First-principles data

Fe₅MnPd₄ (Cmmm, orthorhombic) was studied in MACE-MPA-0 (machine-learned potential), where its volume equals 13.7 Å³ per atom.
Within HSEsol, Cr6GaP (Pm-3) (remark: without LO-TO splitting) is found to have a highest zone-center phonon of 389 cm⁻¹.
Within rMS-RPBEl, Pt₂Si (I4/mmm, tetragonal) (+1% uniaxial strain along [110]) is found to have a volume of 15.4 Å³ per atom. Experimentally, unstrained Pt2Si (I4/mmm) has a volume of 15.49 Å³/atom (diffraction).
Within r2SCAN, ordered Mg₀.₁₂₅Cd₀.₈₇₅Te (I4̄2m, tetragonal) is found to have a formation energy of -0.63 eV per atom.
Within PET-OMat-S (machine-learned potential), WAu₄ (R3̄m, rhombohedral) is found to have a lowest optical phonon at the zone centre (negative if imaginary) of 29.67 cm⁻¹.
Within PBEsol+DMFT, ZrTa2TiO8 (P2/m) (at 7.5 GPa) is found to have a largest lasting moment of a d shell in the paramagnet of 0.812 μB, a largest instantaneous moment of a d shell of 1.350 μB and a mass enhancement of the quasiparticles of 2.092.
Within LAK, Hf3ZrO8 (R-3m) is found to have a hole mass (harmonic mean over directions) of 0.719 m_e.
Within PBEsol, LaMoN₃ (P2₁/m, monoclinic) (+2% biaxial strain in the (001) plane) is found to have an electron effective mass of 1.09 electron masses.
BaTiIrGa (F4̄3m, cubic) was studied in PET-OMAD-S (machine-learned potential), where its lowest optical phonon at the zone centre (negative if imaginary) equals 92.89 cm⁻¹.
Within optPBE-vdW, Hf₃Sn (Cmcm, orthorhombic) is found to have a density of states within about 0.2 eV of the Fermi level of 0.739 states/eV per atom.
Within r2SCAN, NiAu₂ (Cmmm, orthorhombic) (Amm2 order) is found to have a formation energy of 0.12 eV per atom.
C₉H₅N (P1̄, triclinic) (at 2 GPa) was studied in HSE06+D3(BJ) (remark: doubtful), where its hole mass (harmonic mean over directions) equals 3.005 m_e.
Within HSE06, CaV₂O₆ (P4/mmm, tetragonal) (on the lattice of CaTa2O6) is found to have a calculated band gap of 0.83 eV.
Within PBEsol, In₃Al₃As₄P₂ (Cm, monoclinic) is found to have a volume of 24.4 Å³ per atom.
delafossite CuInO₂ was studied in HISS, where its volume equals 13.5 Å³ per atom. In the lab, it shows a volume of 13.60 Å³/atom (diffraction).
Within r2SCAN, Nb3VO10 (P1) (-0.8% biaxial strain in the (001) plane) is found to have a longest distance from Nb to its first shell of neighbours of 2.276 Å and a strain normal to the (001) plane of 0.481 %.
Mg₂HgZnSe₃S (Cm, monoclinic) (at 4.5 GPa) was studied in r2SCAN, where its calculated smallest direct gap equals 1.927 eV.
Within LDA, Mo₂ZrSe₅Te (P3m1, trigonal) is found to have a density of states within about 0.2 eV of the Fermi level of 0.404 states/eV per atom.
Within HSE06, RuFe3Zn4 (P4/mmm) (remark: doubtful: the cell isn't fully relaxed) is found to have a magnetic moment of 1.17 μB per atom.
Within PBEsol, MnAuCu (I4mm, tetragonal) is found to have a bulk modulus of 150 GPa.
BiBr₂I (C2/m, monoclinic) was studied in rev-vdW-DF2, where its formation energy equals -0.92 eV per atom.
Within PBEsol, Nb2Co2GeGa (Pmc21) is found to have a density of states within about 0.4 eV of the Fermi level of 0.722 states/eV per atom.
orthorhombic SiSe₂ (Ibam, orthorhombic) (-1.5% biaxial strain in the (001) plane) was studied in r²SCAN+D3(BJ), where its longest distance from Si to its first shell of neighbours equals 2.280 Å and its strain normal to the (001) plane equals 0.058 %.
Within MACE-MPA-0 (machine-learned potential), Ti6Si2BC (C2/m) (+1% biaxial strain in the (001) plane) is found to have an energy relative to the unstrained cell of 2.277 meV/atom and a mean in-plane stress, positive in tension of 2.651 GPa.